First-principles data

Formula	Space group	Case	Theory	Remark	Result	expt.
zinc-blende BP	F-43m, cubic	+2.4% (001) biaxial strain, out-of-plane dimension fixed	PBEsol+D3(BJ)	-	direction-averaged hole mass m_h (harmonic mean) 0.265 m0; strain energy E_s 16.79 meV per atom; mean in-plane normal stress in the tension-positive convention 9.590 GPa	-
CdCl2-type CdBr2	-	(0001) plane strained biaxially by +1.2%	PET-OMat-S+D3(BJ) (machine-learned potential)	-	average lattice thermal conductivity at 300 K 1.446 W/(m·K); 300 K lattice thermal conductivity (LTC) transverse to the c axis 1.868 W/(m·K); lattice thermal conductivity κ_L along c at 300 K 0.601 W/(m·K); orientation-averaged phonon thermal conductivity at 300 K for isotopically pure material 1.449 W/(m·K)	-
KTaO3	Pm-3m	-3.6% biaxial strain in the (001) plane	PBE	doubtful	direction-averaged hole mass m_h (harmonic mean) 1.408 m0	-
AlSb	F-43m	-3% uniaxial strain along [110]	PBE	-	strain energy E_s 6.836 meV per atom; uniaxial stress (tension positive) -2.424 GPa	-
tetragonal MoCoCu2	P4mm, tetragonal	-	MACE-MPA-0 (machine-learned potential)	-	ΔE_f 0.14 eV atom⁻¹	-
beta1-Cu3Al	Fm-3m, cubic	(001) plane strained biaxially by +1.6%	PBEsol	-	ρ_calc 7.527 g/cm³; mean nearest-neighbour (NN) spacing 2.499 Å; smallest first-neighbour distance of copper 2.499 Å; d_max from Cu to its first coordination shell 2.499 Å; strain component in the direction normal to (001) -3.042 %	-
NiRuAl2	P4/mmm	-	PBEsol	-	room-temperature resistivity 8.9 μΩ-cm	-
rock-salt CaS	-	(001) plane strained biaxially by +2.4%	PBEsol	-	longitudinal wave velocity of the polycrystalline aggregate 6.320 km s⁻¹; transverse sound velocity v_t of the polycrystalline aggregate 3.855 km s⁻¹; Debye characteristic temperature from elastic data 444.3 K	-
InAlO3	R3m	+2.4% biaxial strain in the (0001) plane	GW (G₀W₀@PBE)	-	theoretical band-gap energy 3.60 eV	-
Ca3PCl3 perovskite	-	(001) plane strained biaxially by +3%	PBEsol	-	ρ_calc 2.281 g/cm³; mean nearest-neighbour (NN) spacing 2.807 Å; smallest first-neighbour distance of phosphorus 2.792 Å; d_max from P to its first coordination shell 2.897 Å; strain component in the direction normal to (001) -0.757 %	-
tetragonal Ta2Si	I4/mcm, tetragonal	(110) plane strained biaxially by +2%	PBEsol	-	V/N 16.2 Å³/atom	-
tetragonal PbSiGe2	P-4m2, tetragonal	at the lattice parameters of SnSiGe2	PBEsol	-	average DOS within approximately ±0.2 eV of the Fermi level 0.080 states/eV per atom	-
w-BN	P63mc	-1% biaxial strain in the (10-10) plane	r2SCAN	-	theoretical minimum vertical band gap 8.919 eV	BN (hexagonal (layered), P63/mmc): smallest direct gap 6.42 eV (film, 300 K, photocurrent excitation spectroscopy)
hexagonal diamond Si	P63/mmc, hexagonal	external pressure of 4 GPa	PET-OMat-S (machine-learned potential)	-	V/N 19.6 Å³/atom	Si (Fd-3m) at ambient pressure: volume 20.02 Å³/atom (diffraction)
LaIn3	Pm-3m	+3% uniaxial strain along [110]	PBEsol	-	ρ_calc 7.592 g/cm³; mean nearest-neighbour (NN) spacing 3.309 Å; smallest first-neighbour distance of indium 3.309 Å; d_max from In to its first coordination shell 3.427 Å; average transverse strain -0.750 %	-
tetragonal SiS2	I-42d, tetragonal	(001) plane strained biaxially by -1.5%	PBE+D3(BJ)	-	strain energy E_s 0.711 meV per atom; mean in-plane normal stress in the tension-positive convention -0.370 GPa	-
zinc-blende GaP	F-43m	-	WC	-	direction-averaged hole mass m_h (harmonic mean) 0.197 m0	hole mass 0.5 m_e (298 K)
hexagonal MoTiN2	P-6m2, hexagonal	-	LDA	-	average DOS within approximately ±0.2 eV of the Fermi level 0.571 states/eV per atom; ⟨v_F⟩ 2.796 10⁵ m/s	-
rhombohedral Ba2N	R-3m, rhombohedral	(0001) plane strained biaxially by -2.4%	r²SCAN+D4	-	theoretical band-gap energy 0.00 eV	unstrained Ba2N (R-3m): band gap 0 eV (metallic, no gap)
CaC2-I	I4/mmm	-	PBE	-	theoretical minimum vertical band gap 2.324 eV	-
body-centered cubic Rb	-	external pressure of 3 GPa	r2SCAN	-	V/N 58.8 Å³/atom	Rb (Im-3m) at ambient pressure: volume 88.23 Å³/atom (77 K, diffraction)
trigonal Al3NP2	P3m1, trigonal	-	PBEsol+D3(BJ)	-	V/N 16.6 Å³/atom	-
hexagonal TiS	P-6m2, hexagonal	-	PET-OMAD-S (machine-learned potential)	-	elastic stiffness c44 142.6 GPa; Poisson's ratio (Voigt–Reuss–Hill average) 0.193; longitudinal wave velocity of the polycrystalline aggregate 7.889 km s⁻¹; transverse sound velocity v_t of the polycrystalline aggregate 4.864 km s⁻¹; Debye characteristic temperature from elastic data 658.2 K	-
akimotoite (MgSiO3)	R-3, rhombohedral	-	LDA	doubtful	direction-averaged hole mass m_h (harmonic mean) 2.169 m0	-
tetragonal AgPt	P4/mmm, tetragonal	-	LAK	doubtful: the cell and its end members may not have kept one structure	alloy formation energy referenced to the Fm-3m phases of platinum and silver -20.95 meV per atom	-
1T-SnS2	-	(0001) plane strained biaxially by -2%	LDA (VWN)	-	theoretical minimum vertical band gap 1.692 eV	unstrained SnS2 (CdI2 type, P-3m1): smallest direct gap 2.88 eV (single crystal, forbidden direct transitions, optical absorption)
tetragonal BaO2	-	(001) plane strained biaxially by -2.4%	PBE	-	strain energy E_s 11.61 meV per atom; mean in-plane normal stress in the tension-positive convention -4.619 GPa	-
cubic Be5Co	F-43m, cubic	-	PBEsol	-	average DOS within approximately ±0.2 eV of the Fermi level 0.458 states/eV per atom; arithmetic mean of the Voigt and Reuss shear moduli 140.8 GPa; isotropic Young's modulus in the Voigt–Reuss–Hill (VRH) scheme 324.0 GPa; elastic stiffness c11 329.6 GPa; elastic stiffness c12 67.22 GPa; elastic stiffness c44 147.5 GPa	-
MgZnO2	R-3m	+0.8% uniaxial strain along [1-100]	PET-OMAD-S (machine-learned potential)	-	lowest zone-centre optic mode frequency (negative when imaginary) 164.4 1/cm	-
RuO2	P42/mnm	+1% uniaxial strain along [001], other dimensions held	SevenNet-l3i5 (machine-learned potential)	-	strain energy E_s 1.592 meV per atom; uniaxial stress (tension positive) 4.712 GPa	-
fluorite-type PtSn2	-	[111] axis strained by +3%, remaining dimensions unchanged	MACE-MPA-0 (machine-learned potential)	-	strain energy E_s 7.085 meV per atom; uniaxial stress (tension positive) 3.183 GPa	-
trigonal ZrHf2C3	P-3m1, trigonal	-	r2SCAN	-	ΔE_f -1.14 eV atom⁻¹	-